At the r²SCAN level, NaCl-type InTe (-0.5% (001) biaxial strain) (remark: without LO-TO splitting) shows a highest Γ-point phonon frequency of 88 cm-1.

According to SevenNet-0 (machine-learned potential), ordered CdS0.5Se0.5 (space group P4/mmm, tetragonal) (remark: without LO-TO splitting) has a highest Γ-point phonon frequency of 167 cm-1.

According to r²SCAN, Rh2S3 (space group R-3c, rhombohedral) (under 3 GPa) (remark: without LO-TO splitting) has a highest Γ-point phonon frequency of 434 cm-1.

According to GGA-PBE, YSc2N3 (space group Immm, orthorhombic) (under 6 GPa) (remark: without LO-TO splitting) has a highest Γ-point phonon frequency of 555 cm-1.

According to LDA, 3R-MoS2 (shear strain of +0.75% between the [0001] and [11-20] directions) (remark: without LO-TO splitting) has a highest Γ-point phonon frequency of 470 cm-1. In the lab, unstrained MoS2 (P63/mmc) shows a highest zone-centre phonon of 470 cm⁻¹ (300 K, infrared reflectivity).

According to SevenNet-0 (machine-learned potential), Pb2ZrSnO6 (space group Fm-3m, cubic) (remark: without LO-TO splitting) has a highest Γ-point phonon frequency of 781 cm-1.

According to GFN1-xTB (tight binding), ordered GaAs0.8Sb0.2 (space group Cm, monoclinic) (remark: without LO-TO splitting) has a highest Γ-point phonon frequency of 226 cm-1.

According to GGA-PBE, hcp Ru (space group P63/mmc) (remark: without LO-TO splitting) has a highest Γ-point phonon frequency of 253 cm-1.

According to r²SCAN, CaCdSi2O6 (space group C2/c, monoclinic) (lattice parameters set to CaZnSi2O6 values) (remark: without LO-TO splitting) has a highest Γ-point phonon frequency of 1129 cm-1.

At the SevenNet-0+D3(BJ) (machine-learned potential) level, RbLuSe2 (space group R-3m) (-1.5% uniaxial strain along [0001]) (remark: without LO-TO splitting) shows a highest Γ-point phonon frequency of 167 cm-1.

According to r²SCAN, K2GeF6 (space group P-3m1, trigonal) (remark: without LO-TO splitting) has a highest Γ-point phonon frequency of 611 cm-1. As measured, it has a highest zone-centre phonon of 630 cm⁻¹ (powder, Raman).

According to SCAN, a sheet of GaSe (remark: without LO-TO splitting) has a highest Γ-point phonon frequency of 314 cm-1.